Computed values

1. Rb3P (P63/mmc): LAK atomic volume 39.8 A^3/atom
2. BaAu2 (P6/mmm): r2SCAN atomic volume 28.4 A^3/atom; vs experiment: volume = 27.44 Å³/atom (diffraction)
3. TiMoF₆ (No. 14): r2SCAN crystal density 3.89 g/cm^3, E_compound − E_competing phases 10 meV per atom, crystal binding energy relative to isolated atoms 5.07 eV per atom
4. B2 lithium fluoride: r2SCAN crystal density 2.70 g/cm^3, crystal binding energy relative to isolated atoms 4.09 eV per atom; vs experiment: LiF (Fm-3m): cohesive energy = 4.4 eV per atom (298 K, enthalpy of atomization at 25 C); LiF (cubic, Fm-3m): density = 2.635 g/cm³ (293 K)
5. NaP2N3F2 (Cm): HSE06 magnetic moment 0.00 Bohr magnetons per atom
6. Na₂TlFe₃O₆ (No. 1): r2SCAN formation energy from the elements -1.58 eV per atom
7. K2HgSnS4 (I-42m): HSEsol magnetic moment 0.00 Bohr magnetons per atom
8. Hf(SeO3)2 (P21/c): PBE formation energy from the elements -1.68 eV per atom